DFT results

- C14H12CoN2O10 (P-1, triclinic), under 4 GPa: PBEsol+SOC largest spin moment on one atom 0.839 μB, largest orbital moment on one atom, in size 0.059 μB
- HfVSe3Te (Pm, monoclinic): HSE03 largest spin moment on one atom 1.803 μB
- CrAlF6 (Fm-3m, cubic): r2SCAN largest spin moment on one atom 2.540 μB
- CuS2C2O6F6 (P-1): mBEEF largest spin moment on one atom 0.764 μB
- C14H24N2NiO15P4 (C2/c, monoclinic), (001) biaxial strain, ε_∥ = +2%, ε_⊥ = 0: r2SCAN largest spin moment on one atom 1.688 μB
- Lu4Sc2RhO12 (P1, triclinic): r2SCAN+rVV10 largest spin moment on one atom 1.351 μB
- YCuF6 (R-3, rhombohedral): rSCAN largest spin moment on one atom 1.188 μB
- NaPuCO5 (P6_3/mmc, hexagonal): MVS largest spin moment on one atom 3.266 μB
- BaMoV2O8 (P-3m1, trigonal): PBEsol largest spin moment on one atom 0.000 μB
- Li2EuGeS4 (I-42m, tetragonal), (100) biaxial strain, ε_∥ = +1.5%, ε_⊥ = 0: HSE06 largest spin moment on one atom 6.718 μB
- MnC2N2S2 (C2/m, monoclinic), parallel spin configuration: LDA+U largest spin moment on one atom 4.498 μB [lab value: MnC2N2S2 (C2/m): ordered moment 4.02 μB (for Mn, at 1.5 K, by neutron diffraction, on a powder)]
- Mg2Mn2S3Se (Cm), +3% uniaxial strain along [001]: TASK largest spin moment on one atom 4.514 μB
- VHf3S7Se (P3m1): HSE12s largest spin moment on one atom 1.291 μB
- KUO3 (Pm-3m): TM largest spin moment on one atom 1.058 μB [lab value: ordered moment 0.2 μB (for U, low-temperature neutron powder diffraction)]
- RbCrTe2O8 (P-3): r2SCAN+SOC largest spin moment on one atom 2.814 μB, largest orbital moment on one atom, in size 0.034 μB
- Nb3CrC2N2 (P3m1, trigonal), spins antiparallel between neighbouring (10-10) planes: HSE06 largest spin moment on one atom 2.474 μB